First-principles data

r²SCAN run on FeGe in C2/m finished: calculated E_g = 0.00 eV [experiment: FeGe (hexagonal kagome (CoSn type), P6/mmm): band gap 0 eV (metallic, no gap)]
HSE run on SrB2S4 in P21/c finished: calculated E_g = 3.82 eV
HSE run on CuInSnS4 in Imma finished: calculated E_g = 1.33 eV [experiment: CuInSnS4 (alloy, Fd-3m): band gap 1.52 eV (UV-vis-NIR spectroscopy)]
HSE run on Ag2 Ge1 Mn1 Se4 in I-4 finished: calculated E_g = 1.51 eV
r²SCAN run on Ag2 Se1 Sn1 Te2 in Cmc21 finished: calculated E_g = 0.17 eV
HSE run on Al6 Ca10 Ge9 in R-3m finished: calculated E_g = 0.24 eV
evGW0 run on Bi1 La3 O7 in Cmcm finished: calculated E_g = 3.32 eV
HSE run on RuAs12O20 in I23 finished: calculated E_g = 2.52 eV